1. AsLa3OS2 (C2/m, no. 12): PBEsol calculated band gap Eg 0.24 eV
2. In4SSeTe4 (Cm), on the lattice of Sb4SSeTe4: HSE06+D3(BJ) calculated band gap Eg 0.19 eV
3. gallium aluminum nitride (Ga2AlN3) (P3m1, no. 156), -1% equibiaxial strain in (0001): GW (G₀W₀@HSE06) calculated band gap Eg 4.43 eV; vs measured: Ga2AlN3 (alloy, P63mc): band gap = 4.09 eV (film, photoluminescence peak)
4. Ge2O3 (Pnma, no. 62): HSE06 calculated band gap Eg 4.04 eV
5. F2GeO6P2 (P-3, no. 147): HSE06+D3(BJ) calculated band gap Eg 7.32 eV
6. copper scandium selenide (CuScSe2) (P3m1, no. 156): PBEsol calculated band gap Eg 0.55 eV
7. C4H10N2O2 (Pnma, no. 62): HSE06+D3 calculated band gap Eg 6.17 eV
8. Mg4La4BiAs3O2 (Amm2), on the lattice of Mg4La4BiSb3O2: optPBE-vdW calculated band gap Eg 0.00 eV
9. cesium gold arsenide (Cs2AuAs) (Cmcm, no. 63), same cell size and shape as Cs2AuSb: evGW0@r2SCAN calculated band gap Eg 1.42 eV
10. intermetallic CrRu2Rh6 (C2/m, no. 12), +2.4% equibiaxial strain in (001): HSE06 calculated band gap Eg 0.00 eV
11. AsBaFHg (P4/nmm, no. 129), at 1.5 gigapascals: SCAN calculated band gap Eg 0.00 eV
12. CLiNO (Pm, no. 6): GW (G₀W₀@HSE06) calculated band gap Eg 7.44 eV